PBEsol predicts that V2NbMoO8 (Cmmm) has a lattice constant a of 6.583 Å, a lattice constant b of 6.712 Å, a lattice constant c of 5.704 Å, a density of 5.518 g/cm³, a mean distance to the nearest neighbour of 1.942 Å and a shortest distance from V to its first shell of neighbours of 1.930 Å.

PBE gives K4HgP2 (R-3m) a lattice constant a of 5.705 Å, a lattice constant c of 27.33 Å, a density of 2.709 g/cm³ and a mean distance to the nearest neighbour of 2.936 Å. In experiments on it, a = 5.671, c = 26.977 Å (diffraction).

PBE+U predicts that LiCu3Mn2F12 (Cmmm) has a lattice constant a of 6.664 Å, a lattice constant b of 6.742 Å and a lattice constant c of 9.595 Å.

PBE+D3(BJ) gives Ti2Sn3S5Se5 (P3m1) (-1.5% biaxial strain in the (0001) plane) a lattice constant a of 3.589 Å, a lattice constant c of 29.52 Å, a density of 5.076 g/cm³, a mean distance to the nearest neighbour of 2.563 Å, a shortest distance from S to its first shell of neighbours of 2.431 Å and a longest distance from S to its first shell of neighbours of 2.567 Å.

PBE gives PbNi3SnS2 (R-3m) a lattice constant a of 5.526 Å, a lattice constant c of 13.93 Å, a density of 7.656 g/cm³, a mean distance to the nearest neighbour of 2.365 Å, a shortest distance from Sn to its first shell of neighbours of 2.763 Å and a longest distance from Sn to its first shell of neighbours of 2.763 Å.

PBEsol predicts that Al5As4Sb (I-4m2) ((001)-plane biaxial strain: -0.5%) has a lattice constant a of 4.070 Å, a lattice constant c of 28.97 Å, a density of 3.849 g/cm³, a mean distance to the nearest neighbour of 2.485 Å, a shortest distance from Al to its first shell of neighbours of 2.470 Å and a longest distance from Al to its first shell of neighbours of 2.612 Å.

PBE predicts that Cu2Sb-type diiron arsenide ((001)-plane biaxial strain: +0.75%) has a lattice constant a of 3.698 Å, a lattice constant c of 5.750 Å, a density of 7.883 g/cm³, a mean distance to the nearest neighbour of 2.407 Å, a shortest distance from As to its first shell of neighbours of 2.395 Å and a longest distance from As to its first shell of neighbours of 2.629 Å. Experimentally, unstrained Fe2As (Cu2Sb type, P4/nmm) has a = 3.63, c = 5.97 Å.

PBE predicts that Y3Ni4In4 (Immm) has a lattice constant a of 4.537 Å, a lattice constant b of 6.818 Å and a lattice constant c of 14.34 Å.